| crystal | symmetry | system | theory | remark | result | measured |
|---|---|---|---|---|---|---|
| PdPtLa$_{2}$ | R$\bar{3}$m | - | PET-MAD-S 1.6 (machine-learned potential) | - | shear modulus (Hill average) 20.44 GPa; Young's modulus (Hill average) 55.42 GPa; elastic constant C11 91.76 GPa; elastic constant C12 48.84 GPa; elastic constant C13 52.42 GPa; elastic constant C33 85.02 GPa | - |
| IrPd3Ge2Si2 | Pm | Sn substituting for Ge (site 1 of 2), 1 in 8 | PET-OMat-S (machine-learned potential) | - | substitution energy 0.3 eV | - |
| SiSe2 | P21/c | Re substituting for Si (site 2 of 2), 1 in 8 | LDA | doubtful: it includes the strain energy of another functional's geometry | substitution energy 3.0 eV | - |
| Cs$_{2}$AsTe$_{3}$ | P2$_{1}$/c | neutral v$_{As}$, 24 atoms per supercell, pure elements as reference | r2SCAN+D3(BJ) | - | formation energy 0.7 eV | - |
| In5AlAs3Sb3 | Pm | neutral As vacancy (site 1 of 3), 24-atom cell | r2SCAN+D3(BJ)-ATM | - | calculated gap between filled and empty levels 0.000 eV | - |
| Zr$_{6}$HfSc | Amm2 | - | r²SCAN | - | lattice constant a 5.115 Å; lattice constant b 6.502 Å; lattice constant c 11.24 Å | - |
| GaInBSb$_{3}$ | Imm2 | (100) surface plane, slab thickness = 6.2 Å | PET-MAD-S 1.6 (machine-learned potential) | - | surface energy 0.6 J/m² | - |
| Ba3SSe2 | C2/c | As substituting for S, 1 in 6 | r²SCAN | - | calculated widest gap near the Fermi level 1.224 eV; calculated gap between filled and empty levels 0.420 eV | - |
| Al4CN2O | I-42m | - | DD-RSH-CAM | - | calculated widest gap near the Fermi level 3.796 eV; calculated gap between filled and empty levels 3.796 eV | - |
| Ca2AuGe2 | C2/m | - | HSE | doubtful: it includes the strain energy of another functional's geometry | formation energy -0.7 eV per atom | - |
| Rh$_{12}$PtCo$_{2}$ | I4/m | - | HSE12s | - | density of states within about 0.4 eV of the Fermi level 0.564 states/eV per atom; spin polarisation near the Fermi level -64.94 %; largest spin moment on one atom 2.556 μB | - |
| BiInS3 | Pnma | As substituting for Bi, 1 in 8 | HSE | - | calculated widest gap near the Fermi level 2.258 eV; calculated gap between filled and empty levels 2.258 eV | BiInS3 (Pnma): band gap = 1.3 eV (film, 500 nm, optical absorption) |
| Sc4TiIn5 | P4/mmm | (110) surface, 6.6 Å film | HSE | - | calculated band gap 0.0 eV | - |
| RuBa$_{2}$LiO$_{6}$ | Fm$\bar{3}$m | - | GGA-PBEsol | doubtful; without LO-TO splitting | highest zone-center phonon 714 cm⁻¹ | - |
| Sn$_{2}$BaGe$_{2}$ | I4/mmm | (100) surface plane, slab thickness = 4.9 Å | r²SCAN | - | work function 3.5 eV | - |
| Zn$_{4}$AgAu$_{3}$ | R$\bar{3}$m | (11$\bar{2}$0) surface plane, slab thickness = 11.0 Å | HSE | doubtful | density of states within about 0.2 eV of the Fermi level 0.288 states/eV per atom | - |